Computed values

Crystal	Space group	Case	Theory	Calculated bandgap energy [eV]	experiment
lead(II) titanate (PbTiO3)	R3m	-	r²SCAN0	4.61	-
In2SeS	P-6m2	-1.6% biaxial strain in the (0001) plane	PBE+D3(BJ)	0.81	-
ordered PbS0.5Se0.5	P4/mmm	-	revTPSS	0.27	PbS0.5Se0.5 (alloy, Fm-3m): band gap = 0.33 eV (300 K)
O6SnSr2Ti	P4/mmm	-	PBE	1.87	-
HgSnZn2	F-43m	-	PBE	0.00	-
Ba3Mg2HgB3O9F3	R3	-	HSE06@PBE	4.38	-
silicon(IV) oxide (SiO2)	P2_13	-	HSE06@PBE	7.47	SiO2 (phase not stated): band gap = 9.0 eV (indirect)
AsFMgZn	P3m1	at 4 GPa	PBE+D3(BJ)	0.53	-
sinoite (disilicon dinitride oxide)	-	+3% (010) biaxial strain	GW (G0W0 from PBE)	6.36	-
MoS3Se3W2	-	isolated sheet	HSE06	2.18	-
BrCs2F	R-3m	-	HSE06@PBE	5.46	-
ordered ZnS0.5Te0.5	P-4m2	-2.25% equibiaxial strain in (110), other strain components zero	PBE0@PBE	2.53	unstrained ZnS0.5Te0.5 (alloy): band gap = 2.36 eV
Tl6AsSbO6	Cm	at 2 GPa	HSE06@PBE	1.91	-
divanadium hydride (V2H)	I4_1/amd	-3% (001) biaxial strain	PBEsol	0.00	unstrained VH0.5 (alloy): band gap = 0 eV (a metal, no gap)
2H-tungsten(IV) selenide	-	-	PBE0	2.16	band gap = 1.2 eV (2H, bulk, indirect)
cobaltous carbonate (CoCO3)	R-3c	ferromagnetic (0001) planes stacked antiferromagnetically	WC	0.20	-
AlAs2In2Sb	Imm2	-	GW (G0W0 from PBE)	0.75	-
C4Mo3Ta3	P3m1	+1.6% (0001) biaxial strain	LDA	0.00	-
CrVO3	R32	+1% biaxial strain in the (0001) plane	PBE	0.00	-
titanium orthosilicate (TiSiO4)	Cmmm	-1% (001) biaxial strain	r2SCAN	1.51	-
LaMg5Y4	P4/mmm	under uniaxial strain of -1.5% in the [100] direction	PBE	0.00	-
monoclinic nickel tungsten oxide	-	ferromagnetic (001) planes stacked antiferromagnetically	mBJ	2.99	NiWO4 (wolframite, P2/c): band gap = 2.97 eV
AlGa3In2N6	Cm	-1.5% (001) biaxial strain	HSE06@PBE	2.17	-
IrRu6	P-3m1	-	r2SCAN	0.00	-
AlO6Pb2Ta	P4/mmm	-	PBE	1.56	-
rhombohedral lithium metaniobate	R3c	-0.75% (0001) biaxial strain	HSE06	4.87	unstrained LiNbO3 (R3c): band gap = 4.0 eV (approximate)
W3MoS8	Pmm2	-3.6% biaxial strain in the (010) plane	HSE06@PBE	1.43	Mo0.25W0.75S2 (alloy, P63/mmc): band gap = 2.27 eV (1 layer, 300 K, scanning tunnelling spectroscopy)
PtS4Zr	C2/m	-	LDA	0.43	-
GaInO5Zn2	P6_3/mmc	-	HSE06@PBE	3.08	band gap = 3.23 eV (powder, optical gap)
CCu4O6Si	C2	-	r2SCAN	1.67	-
Ge3STe2	P-3m1	-	HSE06@PBE	0.62	-
Ag3AsLi3P	P3m1	under uniaxial strain of +1% in the [0001] direction	rSCAN	0.00	-